At the GGA-PBE level, Ta2Nb4C3 (No. 164) shows a formation energy of -0.6 eV per atom.

According to r²SCAN, ordered Cd0.5Mg0.5Te (No. 156) (remark: doubtful: it includes the strain energy of another functional's geometry) has a formation energy of -0.8 eV per atom.

According to MACE-MPA-0+D3(BJ) (machine-learned potential), ordered Mg0.375Cd0.125Zn0.5O (No. 156) has a formation energy of -2.0 eV per atom.

According to GGA-PBE, TiSiN2O (No. 8) (remark: doubtful: it includes the strain energy of another functional's geometry) has a formation energy of -1.7 eV per atom.

According to GGA-PBEsol, B1 NaBr has a formation energy of -1.7 eV per atom. When it is measured, the formation enthalpy is -359.9 kJ/mol, or -1.865 eV/atom (298 K, thermochemical tables).

At the GGA-PBEsol level, HfZrTi2Si8 (Cm) shows a formation energy of -0.7 eV per atom.

At the PBE+D3(BJ) level, an isolated sheet of TiMo3Te8 (No. 6) (1 layer thick) shows a formation energy of -0.2 eV per atom.

According to r²SCAN+D3(BJ), Zr3Si (P42/n) has a formation energy of -0.6 eV per atom. In experiments on it, the formation enthalpy is -52 kcal/mol, or -0.564 eV/atom (single crystal, 298.15 K).

At the GGA-PBEsol level, La4Pt4Bi3Sb (No. 215) shows a formation energy of -1.1 eV per atom.

According to LDA, vacancy-ordered double perovskite Rb2SnBr6 (Fm-3m) (remark: doubtful: it includes the strain energy of another functional's geometry) has a formation energy of -1.5 eV per atom.

According to r²SCAN+D3(BJ)-ATM, a sheet of Bi2Sb2Se3Te3 (Cm) (1 layer) has a formation energy of -0.2 eV per atom.

According to GGA-PBE, BaGa2As2 (No. 14) has a formation energy of -0.7 eV per atom.